When undoped Cu3V2O8 (P-1) is measured, the band gap is 2.18 eV (powder, diffuse reflectance). hybrid DFT (HSE06) predicts that tantalum incorporated on the vanadium sublattice (Ta_{V}) in mcbirneyite (copper(II) orthovanadate) (1 in 4) has a computed largest gap near EF of 2.862 eV, a computed HOMO-LUMO gap of 2.862 eV, a total spin moment per cell of 6 μ_B and a maximum local spin moment of 0.760 μ_B.
Measurements on In0.5Al0.5P (alloy, F-43m) find a smallest direct gap of 2.69 eV (film, 5 K). optB88-vdW predicts that neutral interstitial aluminum (Al_{i}) in ordered In0.5Al0.5P (No. 39) (32-atom cell) has a computed largest gap near EF of 0.628 eV and a computed HOMO-LUMO gap of 0.000 eV.
DFT (LDA) gives a neutral missing sulfur atom (v_{S}) (site 2 of 6) in Cd2HgMg3S6 (No. 8) (36-atom cell) a computed largest gap near EF of 1.822 eV and a computed HOMO-LUMO gap of 1.822 eV.
r2SCAN+rVV10 predicts that neutral oxygen at an interstitial site (O_{i}) in AlH6LiRb2 (No. 164) (60-atom cell) has a computed largest gap near EF of 3.167 eV and a computed HOMO-LUMO gap of 3.167 eV.
DFT (PBEsol) gives BiNa2O4Sb (No. 5) a computed largest gap near EF of 1.028 eV and a computed HOMO-LUMO gap of 1.028 eV.
hybrid DFT (HSE06) gives Mn2Cl2BrI (Cm) a computed largest gap near EF of 3.344 eV, a computed HOMO-LUMO gap of 3.344 eV and a maximum local spin moment of 4.628 μ_B.
r2SCAN+D3(BJ) gives cadmium incorporated on the silver sublattice (Cd_{Ag}) (site 2 of 2) in Ag3O8PdSc3 (No. 12) (1 in 6) (remark: doubtful: the cells may differ in a second way, such as a distortion that only some of them made, so their differences needn't come from the stated change) a computed largest gap near EF of 0.712 eV.
hybrid DFT (HSE06) predicts that BiSbTe (No. 62) has a computed largest gap near EF of 0.374 eV and a computed HOMO-LUMO gap of 0.374 eV.
hybrid DFT (HSE06) predicts that a neutral missing phosphorus atom (v_{P}) (site 3 of 3) in AlAs3In5P3 (No. 1) (24-atom cell) has a computed largest gap near EF of 0.286 eV and a computed HOMO-LUMO gap of 0.000 eV.
HISS gives K substituting for Cs (site 2 of 2) in Cs3As2Cl9 (P-3m1) (11.1% K) a computed largest gap near EF of 3.840 eV and a computed HOMO-LUMO gap of 3.840 eV.
hybrid DFT (HSE06) predicts that K2CdSn (Cmcm) has a computed largest gap near EF of 0.302 eV and a computed HOMO-LUMO gap of 0.302 eV.
RS-DDH predicts that Al6PAs3Sb2 (P3m1) has a computed largest gap near EF of 1.129 eV and a computed HOMO-LUMO gap of 1.129 eV.
As measured, undoped ZnTe (F-43m) has a band gap of 2.39 eV (2 K). DD-RSH-CAM predicts that cadmium incorporated on the zinc sublattice (Cd_{Zn}) in zincblende zinc telluride (3.7% Cd) (remark: doubtful: the k-mesh, or the interpolation on it, may be too coarse) has a computed largest gap near EF of 2.508 eV and a computed HOMO-LUMO gap of 2.508 eV.
Experiment gives Cu2ZnSiS4 (Pmn21) a band gap of 3.1 eV (wurtz-stannite, indirect, E parallel to c, extrapolated to 0 K). DD-RSH-CAM gives copper zinc silicon sulfide (No. 31) a computed largest gap near EF of 3.268 eV and a computed HOMO-LUMO gap of 3.268 eV.
DFT (PBEsol) gives bismuth incorporated on the mercury sublattice (Bi_{Hg}) in ordered Mg0.25Cd0.25Hg0.5Se (No. 121) (10% Bi) a computed largest gap near EF of 0.563 eV and a computed HOMO-LUMO gap of 0.000 eV.
B3PW91 gives Sn2Pt2S5Se3 (Pm) a computed largest gap near EF of 1.745 eV and a computed HOMO-LUMO gap of 1.745 eV.